Computed values

Within r²SCAN, bismuth aluminum chloride (BiAlCl₆) [#148] is found to have a calculated direct band gap of 3.872 eV.
Pt₂TaSe₃Te₃ [#8] was studied in HSE06+D3(BJ), where its V/N equals 22.7 Å3/atom.
Within HSE06, lanthanum thallium sulfide (LaTlS₂) [#166] is found to have a V/N of 29.5 Å3/atom.
iridium nickel silicide (IrNiSi) [#129] (at 1.5 GPa) was studied in PBEsol+DMFT, where its largest long-lived d-shell local moment in the paramagnetic state equals 0.089 μB, its highest instantaneous on-site magnetic moment of the d electrons equals 0.984 μB and its quasi-particle mass in units of the bare band mass equals 1.147.
Cs2NaSbO4 [I-4] was studied in PBEsol, where its calculated band-gap energy equals 2.72 eV.
magnesium mercury zinc sulfide (Mg₂HgZnS₄) [#156] was studied in HSE06, where its calculated direct band gap equals 2.158 eV and its mh* (harmonic average over directions) equals 0.504 m_0.
titanium iridium silicide (TiIrSi) [#62] (+1% uniaxial strain along [001], other dimensions held) was studied in r²SCAN, where its average nearest-neighbor distance equals 2.498 angstrom, its shortest Ti–neighbor distance in the first coordination shell equals 2.705 angstrom and its longest Ti bond length in the first coordination shell equals 2.917 angstrom.
MnPd2In [Fm-3m] was studied in PBEsol+DMFT, where its calculated band-gap energy equals 0.00 eV.
platinum gold telluride (Pt₂AuTe₆) [#162] was studied in HISS+SOC, where its V/N equals 25.5 Å3/atom.
Within SevenNet-l3i5 (machine-learned potential), zirconium titanium palladium silicide (ZrTiPd₂Si₂) [#115] is found to have an elastic stiffness c44 of 40.89 GPa, a ν (Hill average) of 0.379, a longitudinal wave speed cL in a polycrystal of 5.441 km s⁻¹, a speed of sound (shear waves, polycrystal) of 2.399 km s⁻¹ and a Debye temperature from elastic constants of 307.4 K.
Within HSE12s, ordered InAs₀.₅Sb₀.₅ [#26] is found to have a calculated band-gap energy of 0.20 eV. Measurements on InAs0.5Sb0.5 (alloy, zinc blende, F-43m) find a band gap of 0.11 eV (film, 5 K, magneto-infrared transmission).
ScGeNO2 [Imma] was studied in PBEsol, where its mh* (harmonic average over directions) equals 0.677 m_0.
MnNa₂TeO₆ [#146] (spins ferromagnetic) was studied in LAK, where its largest on-site spin moment equals 2.853 μB.
Within PET-OMat-S (machine-learned potential), the Cu-Ni compound Cu₅Ni₇ [#156] is found to have a V/N of 11.2 Å3/atom.
AuRbCs₄O₂Te [#123] was studied in r²SCAN, where its V/N equals 38.2 Å3/atom.
Within PBEsol+U, barium iron oxide (Ba₂Fe₂O₅) [#123] (spins parallel) is found to have a largest on-site spin moment of 3.693 μB. In experiments on BaFeO2.5 (monoclinic vacancy-ordered perovskite, P21/c), the ordered moment is 4.2 μB (for Fe, 300 K, neutron powder diffraction).
lanthanum gallium oxide (LaGaO₃) [#74] was studied in WC, where its formation enthalpy equals -2.92 eV atom⁻¹.
Within optB88-vdW, HfTe₃Se [#40] is found to have a density of states within about 0.2 eV of the Fermi energy of 0.186 states/eV per atom.
Within BEEF-vdW, the Ru-Rh-Ni compound Ru₄RhNi [#156] (at 2.5 GPa) is found to have a density of states within about 0.2 eV of the Fermi energy of 1.112 states/eV per atom.
sodium strontium selenide (Na₂SrSe₂) [#164] was studied in HSE06, where its calculated band-gap energy equals 3.32 eV.
Within MACE-MPA-0 (machine-learned potential), silver gallium selenide (AgGaSe₂) [#72] (remark: doubtful: it relaxed to a cell whose proportions differ from the given one's by over 8%) is found to have a V/N of 27.1 Å3/atom. Experimentally, AgGaSe2 (I-42d) has a volume of 24.42 Å³/atom (diffraction).
Within N12, the Cu-Ag-Al compound Cu₄Ag₂Al₉ [#12] (+1.5% uniaxial strain along [010]) is found to have a V/N of 14.7 Å3/atom.
Sn₂Hg₂SeTe₃ [#12] (on the lattice of Pb2Sn2SeTe3) was studied in r²SCAN, where its calculated band-gap energy equals 0.00 eV.
Within MACE-MPA-0 (machine-learned potential), SiAs [#58] (at 8 GPa) is found to have a V/N of 18.8 Å3/atom.